With bond-order (force field), we obtain for CdZnTe₂ in P3m1 an atomic volume of 30.7 Å³ per atom.
Calculations on WGe₂ in I4/mmm with PET-MAD-S 1.6 (machine-learned potential) yield an atomic volume of 15.0 Å³ per atom.
Calculations on In3GaP2As2 in Fmm2 with DFT-PBE yield an atomic volume of 26.4 Å³ per atom.
With SevenNet-l3i5 (machine-learned potential), we obtain for TiS in P-6m2 an atomic volume of 14.9 Å³ per atom. Measurements on TiS (R-3m) find a volume of 14.86 Å³/atom (diffraction).
Calculations on LiZn in Fd3̄m with PET-OMAD-S (machine-learned potential) yield an atomic volume of 13.9 Å³ per atom. In experiments on LiZn (Fd-3m), the volume is 15.14 Å³/atom (diffraction).
With DFT-PBE, we obtain for TiZr₂SiO₈ in C2/m an atomic volume of 11.2 Å³ per atom.
With DFT-PBE, we obtain for TiC₂O₆ in C222 an atomic volume of 11.7 Å³ per atom.
Calculations on IrPd₂NiSi₂ in P3m1 with DFT-PBEsol yield an atomic volume of 13.7 Å³ per atom.
Calculations on NiPt in P6̄m2 with MEAM (force field) yield an atomic volume of 13.2 Å³ per atom.
With DFT-r2SCAN, we obtain for FeO in P4₂/mmc (remark: not the ground state; doubtful) an atomic volume of 11.8 Å³ per atom. In the lab, FeO (R-3m) shows a volume of 10.07 Å³/atom (8 K, diffraction).
Calculations on B2 ScCu in Pm3̄m with DFT-PBE yield an atomic volume of 17.3 Å³ per atom. In experiments on ScCu (Pm-3m), the volume is 17.26 Å³/atom (diffraction).
With SevenNet-l3i5 (machine-learned potential), we obtain for Pd in Fm3̄m an atomic volume of 15.5 Å³ per atom. When it is measured, the volume is 14.75 Å³/atom (diffraction).